{"formula": "CaF6Pt", "sg": "C2/m", "measured": "CaF6Pt (R-3): volume = 14.64 Å³/atom (diffraction)", "xc": "r2SCAN", "mean atomic volume [Å³/atom]": 16}
{"formula": "La2Ru2Cu", "sg": "Immm", "xc": "r2SCAN", "mean atomic volume [Å³/atom]": 21}
{"formula": "ordered TiGe1.5Si0.5", "sg": "Pmma", "xc": "r2SCAN", "mean atomic volume [Å³/atom]": 16}
{"formula": "Ga7Sc", "sg": "Fm-3m", "xc": "r2SCAN", "mean atomic volume [Å³/atom]": 18}
{"formula": "Na2ICl", "sg": "R-3m", "xc": "r2SCAN+rVV10", "mean atomic volume [Å³/atom]": 27}
{"formula": "Ag4Al4Sc3", "sg": "Immm", "xc": "r2SCAN", "mean atomic volume [Å³/atom]": 18}
{"formula": "Fe3Ti2Zr", "sg": "P4/mmm", "xc": "r2SCAN", "mean atomic volume [Å³/atom]": 15}
{"formula": "CrF6Ru", "sg": "R-3", "xc": "r2SCAN+U", "mean atomic volume [Å³/atom]": 12}
{"formula": "Bi2Ce4Fe", "sg": "I4/mmm", "xc": "r2SCAN+rVV10", "mean atomic volume [Å³/atom]": 29}
{"formula": "Ho4Sb3", "sg": "I-43d", "measured": "volume = 26.67 Å³/atom (diffraction)", "xc": "r2SCAN+rVV10", "mean atomic volume [Å³/atom]": 27}
{"formula": "AlLa5", "sg": "Cmmm", "xc": "r2SCAN", "mean atomic volume [Å³/atom]": 33}
{"formula": "Ru4Ta5W", "sg": "P4/mmm", "xc": "r2SCAN", "mean atomic volume [Å³/atom]": 16}
{"formula": "CoO6Pd3", "sg": "Cmmm", "xc": "r2SCAN+U", "mean atomic volume [Å³/atom]": 11}
{"formula": "AsCuSe", "sg": "Pbcn", "measured": "volume = 21.29 Å³/atom (diffraction)", "xc": "r2SCAN", "mean atomic volume [Å³/atom]": 21}
{"formula": "BiGaPSr2", "sg": "P21/m", "xc": "r2SCAN+rVV10", "mean atomic volume [Å³/atom]": 31}
{"formula": "HfPt5As", "sg": "P4/mmm", "xc": "r2SCAN", "mean atomic volume [Å³/atom]": 17}
{"formula": "Ca2Fe4O12SbY", "sg": "P-1", "xc": "r2SCAN+U", "mean atomic volume [Å³/atom]": 12}
{"formula": "O14P4PbPdSi", "sg": "P21/m", "xc": "r2SCAN", "mean atomic volume [Å³/atom]": 12}
{"formula": "As4La3Sr", "sg": "P2/c", "xc": "r2SCAN+rVV10", "mean atomic volume [Å³/atom]": 30}
{"formula": "Am2BaFr2O7", "sg": "I4/mmm", "xc": "r2SCAN", "mean atomic volume [Å³/atom]": 19}
{"formula": "Ac3Cu2CmO8", "sg": "P4mm", "xc": "r2SCAN", "mean atomic volume [Å³/atom]": 15}
{"formula": "AmCl5", "sg": "P-1", "xc": "r2SCAN+rVV10", "mean atomic volume [Å³/atom]": 27}
{"formula": "Au2FePt", "sg": "P4mm", "xc": "r2SCAN", "mean atomic volume [Å³/atom]": 16}
{"formula": "Dy2Pt7In16", "sg": "Cmmm", "measured": "volume = 21.27 Å³/atom (diffraction)", "xc": "r2SCAN", "mean atomic volume [Å³/atom]": 22}
{"formula": "Ac3Cr4LaO12", "sg": "Pm", "xc": "r2SCAN+U", "mean atomic volume [Å³/atom]": 12}
{"formula": "Rh8Ta", "sg": "I4/mmm", "xc": "r2SCAN", "mean atomic volume [Å³/atom]": 14}
{"formula": "Sr2Zn5Sn", "sg": "Cmcm", "xc": "r2SCAN", "mean atomic volume [Å³/atom]": 22}
{"formula": "F5La3O2", "sg": "Pnma", "xc": "r2SCAN", "mean atomic volume [Å³/atom]": 15}
{"formula": "Rb2US2Cl4", "sg": "C2/m", "xc": "r2SCAN+rVV10", "mean atomic volume [Å³/atom]": 29}
{"formula": "La4CSeS2", "sg": "P2/m", "xc": "r2SCAN+rVV10", "mean atomic volume [Å³/atom]": 25}
{"formula": "Br8Li5Mo", "sg": "Cmmm", "xc": "r2SCAN+U", "mean atomic volume [Å³/atom]": 24}
{"formula": "C16H18Au2Cl2S2", "sg": "P21/c", "xc": "r2SCAN+rVV10", "mean atomic volume [Å³/atom]": 11}